Simulation summary

Sc4Fe3Ga16 (space group P4/mmm)
functional: r2SCAN+DMFT at 600 K with a fixed double counting
magnetic-ion character at the poorer band edge in DMFT, set to 0 if gapless or if a wide band determines the gap: 0.00 %
DMFT average long-lived local moment per Fe atom: 0.65 μB

RbO2 (space group Immm)
functional: r²SCAN
mass density: 3.31 g/cm^3
E_compound − E_competing phases: -70 meV per atom
cohesive energy: 3.08 eV per atom
experimental value: RbO2 (I4/mmm): density = 3.05 g/cm³

Ti3Nb2MoB4 (space group Amm2)
functional: r²SCAN
shear modulus G: 167.6 GPa
E-modulus: 404 GPa

CsGa2 (space group P21/m)
functional: r2SCAN+rVV10
mass density: 4.96 g/cm^3
E_compound − E_competing phases: 103 meV per atom
cohesive energy: 2.42 eV per atom
DOS at E_F: 0.33 per eV per atom

PdSbO4 (space group I4_1md)
functional: r2SCAN+rVV10
maximum magnetic moment on an individual atom: 0.66 μB
μ_0M: 0.17 T
magnitude of the spin polarization at the Fermi level: 99 %
energy of the lowest non-ferromagnetic order relative to the ferromagnetic state: 13 meV per magnetic atom

K3Cu3P2 (space group R-3m)
functional: r²SCAN
mass density: 3.32 g/cm^3
E_compound − E_competing phases: -39 meV per atom
cohesive energy: 3.04 eV per atom

BaCa2MgSi2O8 (space group P-3)
functional: AFQMC on cohesion (against r2SCAN)
AFQMC correction to the cohesive energy: -0.06 eV per atom

Mo6ZnSi (space group Pm-3)
functional: r²SCAN
ΔE_f: -0.17 eV per atom

Rb2SrBe2H8 (space group R-3m)
functional: r²SCAN
mass density: 2.68 g/cm^3
E_compound − E_competing phases: 32 meV per atom
cohesive energy: 2.68 eV per atom

ZrTaC2 (space group R-3m)
functional: r²SCAN
bulk modulus B_0: 284 GPa

LiFe6Ge5 (space group R-3m)
functional: r²SCAN
bulk modulus B_0: 115 GPa

CsSn2(AsO4)3 (space group R-3c)
functional: r²SCAN
ΔE_f: -1.60 eV per atom

Ti2Fe3Si (space group P6_3/mmc)
functional: r²SCAN
bulk modulus B_0: 162 GPa

In2VSe4 (space group P-3m1)
functional: r2SCAN+rVV10
maximum magnetic moment on an individual atom: 2.49 μB
μ_0M: 0.00 T
energy of the lowest non-ferromagnetic order relative to the ferromagnetic state: -1 meV per magnetic atom

calcite-type AlBO3
functional: G0W0@r2SCAN
computed minimum direct gap minus fundamental gap from G0W0 with spin-orbit coupling: 0.13 eV

BiFeO3 (space group P4mm)
functional: r2SCAN+U
magnetization M: 0.00 Bohr magnetons per atom
experimental value: BiFeO3 (perovskite): saturation moment per atom = 0.01 μB (in a saturating field, 5 K, weak ferromagnetism of canted antiferromagnet, epitaxial film, SQUID magnetometry)

ZnInPS (space group R3m)
functional: r²SCAN
magnetization M: 0.00 Bohr magnetons per atom

ErMnO3 (space group Pnma)
functional: r²SCAN
remark: 4f levels left out
computed bandgap: 0.93 eV
experimental value: ErMnO3 (P63cm): optical gap = 1.35 eV (powder, absorption edge)

BaPd2In (space group Pnma)
functional: LDA
ΔE_f: -0.60 eV per atom

YReFe11 (space group Imm2)
functional: r²SCAN
maximum magnetic moment on an individual atom: 2.97 μB
μ_0M: 1.83 T
magnitude of the spin polarization at the Fermi level: 18 %
energy of the lowest non-ferromagnetic order relative to the ferromagnetic state: 51 meV per magnetic atom

CdZnSi2As4 (space group I-4)
functional: r2SCAN+rVV10
ΔE_f: -0.22 eV per atom

TiGeSi (space group Fdd2)
functional: r²SCAN
mass density: 5.52 g/cm^3
E_compound − E_competing phases: 97 meV per atom
cohesive energy: 4.84 eV per atom
DOS at E_F: 0.36 per eV per atom

ordered Ta0.5Nb0.5O2 (space group C2/m)
functional: r²SCAN
computed bandgap: 0.28 eV

SrCaSn (space group Pnma), (102) surface
functional: r²SCAN
specific surface energy: 0.73 J/m2

Pb7Bi4Se13 (space group C2/m), (001) surface
functional: r2SCAN+rVV10
specific surface energy: 0.31 J/m2

Ca7Sb3N2(001) surface (space group I4/mmm)
functional: r2SCAN+rVV10
specific surface energy: 0.52 J/m2

perovskite FeTiO3 (space group Pnma)
functional: PBEsol+DMFT at 600 K
magnetic-ion contribution to the states at the poorer edge of that gap: 10 %

CrTiO4 (space group P2_1/c)
functional: r²SCAN
computed bandgap: 0.00 eV

CaBi6V4O20(1-22) surface (space group P-1)
functional: r²SCAN
specific surface energy: 0.57 J/m2

Cr23C6-type Fe23B6 (space group Fm-3m)
functional: r²SCAN
shear modulus G: 91 GPa
E-modulus: 235 GPa

ordered In0.75Al0.25N (space group Cm)
functional: a photovoltaic cell's simulation (drift-diffusion, with HSE06's gap and AMSET on r2SCAN's bands)
η_PV (405 nm laser illumination): 28.0 %
J–V curve fill factor at a laser wavelength of 405 nm: 84 %
short-circuit current per unit incident power under 405 nm laser illumination: 324 mA/W
V_oc under 405 nm laser irradiation: 1.03 V

CaNi4P3 (space group P4/mmm)
functional: r²SCAN
mass density: 5.80 g/cm^3
E_compound − E_competing phases: 26 meV per atom
cohesive energy: 4.61 eV per atom
DOS at E_F: 0.59 per eV per atom